TaV3B4 in No. 2 by DFT (r2SCAN) => mean atomic volume 9.6 Å³ per atom
CsTl2TaSe4 in No. 121 by DFT (r2SCAN) => mean atomic volume 34.9 Å³ per atom
CeRhIn in P-62m, -0.75% biaxial strain in the (0001) plane by SOGGA11 => mean atomic volume 21.8 Å³ per atom
WRu4NiAl2 in No. 166, (10-10) biaxial strain, ε = -1.2% by DFT (r2SCAN) => mean atomic volume 13.3 Å³ per atom
Sr2Au3AlGa4 in No. 115 by DFT (r2SCAN) => mean atomic volume 21.1 Å³ per atom
RbNiO6I in P312 by PET-OMAD-S (machine-learned potential) => mean atomic volume 15.5 Å³ per atom
Ni2CuAl4 in No. 139 by hybrid DFT (HSE06) => mean atomic volume 13.5 Å³ per atom
La2NiP in No. 62 by DFT (r2SCAN) => mean atomic volume 23.6 Å³ per atom
IrPtCu3Al5 in No. 99 by BEEF-vdW => mean atomic volume 13.9 Å³ per atom
Pt2Ge2TeSe in No. 4 by hybrid DFT (HSE06) => mean atomic volume 19.4 Å³ per atom
BaPb2Te2Se in No. 71 by PET-OMat-S (machine-learned potential) => mean atomic volume 36.3 Å³ per atom
C in R-3m by GFN1-xTB (tight binding) => mean atomic volume 8.6 Å³ per atom; vs expt.: C (Fd-3m): volume = 5.67 Å³/atom (293 K, diffraction)
HfTe in I41md by SCAN+rVV10 => mean atomic volume 22.8 Å³ per atom
In2GaAl2N5 in No. 119 by DFT (PBEsol) => mean atomic volume 12.5 Å³ per atom
Ni2Ge3Si in No. 39, 4.5 GPa by DFT (PBEsol) => mean atomic volume 13.8 Å³ per atom
C4H5N3O2 in No. 1, -1% strain applied along the [010] axis by r²SCAN+D3(BJ) => mean atomic volume 9.2 Å³ per atom; vs expt.: unstrained C4H5N3O2 (P1): volume = 9.69 Å³/atom (105 K, diffraction)
Nb3AlN2 in No. 194, (0001) biaxial strain, ε = -1% by hybrid DFT (HSE06) => mean atomic volume 12.8 Å³ per atom
Ga4Al2PSb5 in No. 146, (10-10) biaxial strain, ε = -4.5% by hybrid DFT (HSE06) => mean atomic volume 25.8 Å³ per atom
PdBi2F12 in No. 2 by r²SCAN+rVV10 => mean atomic volume 12.8 Å³ per atom
CdZn4Se2Te3 in C2/m, at 1.5 GPa by DFT (r2SCAN) => mean atomic volume 22.5 Å³ per atom
PbSn4Te5 in No. 87 by DFT (r2SCAN) => mean atomic volume 32.6 Å³ per atom
Al2Ti2O7 in No. 15, 3 GPa by rigid-ion Morse (force field) => mean atomic volume 11.7 Å³ per atom
Cu2Sn3ZnO6 in No. 99 by r²SCAN+rVV10 => mean atomic volume 14.4 Å³ per atom
Ta5Mn4Ni in No. 123, (001) biaxial strain, ε = +3% by DFT (PBEsol) => mean atomic volume 14.3 Å³ per atom
HfZrB4 in No. 191, (10-10) biaxial strain, ε = -1% by DFT (LDA) => mean atomic volume 9.5 Å³ per atom
MoWGe4 in No. 65 by DFT (r2SCAN) => mean atomic volume 15.1 Å³ per atom
Mg2C in Fm-3m by SCAN+rVV10 => mean atomic volume 13.1 Å³ per atom
Sc6Sb4SeS in No. 5 by DFT (PBEsol) => mean atomic volume 22.4 Å³ per atom
HgWF6 in No. 166 by DFT (PBEsol) => mean atomic volume 21.7 Å³ per atom
C16H12N8Se2 in No. 2 by r²SCAN+D3(BJ) => mean atomic volume 10.5 Å³ per atom
Cs2HfClBr5 in No. 107 by OFR2 => mean atomic volume 33.8 Å³ per atom
RhAl2 in No. 225 by DFT (PBEsol) => mean atomic volume 16.4 Å³ per atom